First-principles data

DFT (r2SCAN) predicts that ruthenium substituting for magnesium (4-fold site) in hexagonal Mg3BN3 (on 1 of 18 sublattice sites) has an a-axis lattice constant of 3.547 Å, a cell length c of 15.99 Å, a ⟨d⟩ from the doped site to its 4 NNs of 2.216 Å and a relative change in mean atomic volume of 0.596 %.
hybrid DFT (HSE06) gives Au substituting for Ti in tetragonal PbTiO3 (P4mm) (1 in 8) an a-axis lattice constant of 3.816 Å, a cell length c of 4.740 Å, a ⟨d⟩ from the doped site to its 5 NNs of 2.052 Å and a relative change in mean atomic volume of 1.732 %.
DFT (PBEsol) predicts that germanium substituting for gallium (site 4 of 6) in Ga6N3As2Sb (#8) (on 1 of 18 sublattice sites) has an a-axis lattice constant of 11.93 Å, a b lattice parameter of 3.610 Å, a cell length c of 10.51 Å, a ⟨d⟩ from the doped site to its 2 NNs of 2.361 Å and a relative change in mean atomic volume of 0.547 %.
DFT (PBEsol) predicts that erbium substituting for bismuth in rhombohedral perovskite BiAlO3 (on 1 of 8 sublattice sites) has an a-axis lattice constant of 5.346 Å, a cell length c of 13.17 Å, a ⟨d⟩ from the doped site to its 6 NNs of 2.355 Å and a relative change in mean atomic volume of -1.309 %.
DFT (r2SCAN) gives Ba2F5 (#72) an a-axis lattice constant of 6.948 Å, a b lattice parameter of 13.71 Å and a cell length c of 4.946 Å.
DFT (r2SCAN) predicts that ScPtCu (#107) has an a-axis lattice constant of 3.389 Å, a cell length c of 8.354 Å, a ρ of 10.51 g/cm^3, a mean NN distance of 2.733 Å and a shortest nearest-neighbor distance of 2.725 Å.
DFT (r2SCAN) predicts that scandium substituting for lead in B1 PbS (on 1 of 27 sublattice sites) has an a-axis lattice constant of 5.952 Å, a ⟨d⟩ from the doped site to its 6 NNs of 2.674 Å and a relative change in mean atomic volume of -1.073 %.
DFT (r2SCAN) predicts that tungsten substituting for vanadium (next to 4 Al and 8 V) in V5Al3 (#12) (on 1 of 20 sublattice sites) has an a-axis lattice constant of 5.211 Å, a b lattice parameter of 5.211 Å, a cell length c of 8.640 Å, a ⟨d⟩ from the doped site to its 12 NNs of 2.737 Å and a relative change in mean atomic volume of 0.529 %.
DFT (r2SCAN) gives Ca substituting for La in rhombohedral LaAlO3 (R-3c) (1 in 8) an a-axis lattice constant of 5.354 Å, a cell length c of 13.09 Å, a ⟨d⟩ from the doped site to its 12 NNs of 2.689 Å and a relative change in mean atomic volume of -0.692 %.
DFT (r2SCAN) predicts that zinc substituting for magnesium in Mg2HfPd9 (#123) (on 1 of 4 sublattice sites) has an a-axis lattice constant of 3.953 Å, a cell length c of 11.76 Å, a ⟨d⟩ from the doped site to its 12 NNs of 2.767 Å and a relative change in mean atomic volume of -0.715 %.
DFT (r2SCAN) gives cadmium substituting for copper in Sc4AgCu2Zn (#166) (on 1 of 8 sublattice sites) an a-axis lattice constant of 4.698 Å, a cell length c of 23.11 Å, a ⟨d⟩ from the doped site to its 14 NNs of 3.112 Å and a relative change in mean atomic volume of 1.615 %.
DFT (r2SCAN) gives selenium substituting for sulfur in Ti7As2S2 (#44) (on 1 of 6 sublattice sites) an a-axis lattice constant of 3.378 Å, a b lattice parameter of 12.98 Å, a cell length c of 7.760 Å, a ⟨d⟩ from the doped site to its 8 NNs of 2.595 Å and a relative change in mean atomic volume of 1.001 %.
DFT (r2SCAN) predicts that aluminum substituting for lead (site 1 of 3) in SrPb3Ti4O12 (#38) (on 1 of 6 sublattice sites) has an a-axis lattice constant of 7.703 Å, a b lattice parameter of 7.667 Å, a cell length c of 8.874 Å, a ⟨d⟩ from the doped site to its 4 NNs of 1.795 Å and a relative change in mean atomic volume of 1.726 %.
DFT (r2SCAN) predicts that Sn3GeSi6 (Cm) has an a-axis lattice constant of 7.106 Å, a b lattice parameter of 4.105 Å and a cell length c of 16.98 Å.
DFT (PBEsol) predicts that Rb2CoO3 (#64) (remark: not the ground state) has an a-axis lattice constant of 5.737 Å, a b lattice parameter of 11.68 Å, a cell length c of 12.98 Å, a ρ of 4.246 g/cm^3, a mean NN distance of 2.101 Å and a shortest nearest-neighbor distance of 1.710 Å. As measured, Rb2CoO3 (Cmce) has a = 5.87, c = 13.19 Å (single crystal, single-crystal diffraction, on the paper's own axes).
DFT (r2SCAN) predicts that sulfur substituting for arsenic in NiAs-type AlAs (doped with 8.33% sulfur) has an a-axis lattice constant of 3.731 Å, a cell length c of 5.954 Å, a ⟨d⟩ from the doped site to its 6 NNs of 2.638 Å and a relative change in mean atomic volume of -0.629 %.
DFT (r2SCAN) predicts that iridium substituting for cobalt in FeCo2Ga (#225) (on 1 of 16 sublattice sites) has an a-axis lattice constant of 5.702 Å, a ⟨d⟩ from the doped site to its 8 NNs of 2.529 Å and a relative change in mean atomic volume of 1.605 %.
DFT (r2SCAN) gives Zr2Co2Al (#71) an a-axis lattice constant of 4.028 Å, a b lattice parameter of 5.231 Å, a cell length c of 7.518 Å, a ρ of 6.863 g/cm^3, a mean NN distance of 2.513 Å and a shortest nearest-neighbor distance of 2.421 Å.
DFT (r2SCAN) predicts that boron substituting for selenium (3-fold site) in LaRh6Se8 (#148) (on 1 of 16 sublattice sites) has an a-axis lattice constant of 9.391 Å, a cell length c of 11.69 Å, a ⟨d⟩ from the doped site to its 3 NNs of 1.955 Å and a relative change in mean atomic volume of -0.918 %.
DFT (PBEsol) predicts that Tl substituting for In in CrCo2In (Fm-3m) (1 in 8) has an a-axis lattice constant of 5.894 Å, a ⟨d⟩ from the doped site to its 8 NNs of 2.583 Å and a relative change in mean atomic volume of 0.436 %.
DFT (r2SCAN) predicts that Sn substituting for In in Sr3InO (Pm-3m) (1 in 7) has an a-axis lattice constant of 5.192 Å, a ⟨d⟩ from the doped site to its 12 NNs of 3.650 Å and a relative change in mean atomic volume of -0.493 %.
DFT (r2SCAN) gives Ca substituting for Na in Na2AgP (Cmcm) (1 in 16) an a-axis lattice constant of 8.614 Å, a b lattice parameter of 7.134 Å, a cell length c of 5.584 Å, a ⟨d⟩ from the doped site to its 15 NNs of 3.354 Å and a relative change in mean atomic volume of -0.041 %.
DFT (r2SCAN) predicts that TaNbSn4 (I4/mcm) has an a-axis lattice constant of 6.903 Å and a cell length c of 11.40 Å.
DFT (r2SCAN) predicts that iridium substituting for cobalt in TaCoAl5 (#123) (on 1 of 4 sublattice sites) has an a-axis lattice constant of 4.072 Å, a cell length c of 6.509 Å, a ⟨d⟩ from the doped site to its 8 NNs of 2.481 Å and a relative change in mean atomic volume of 1.818 %.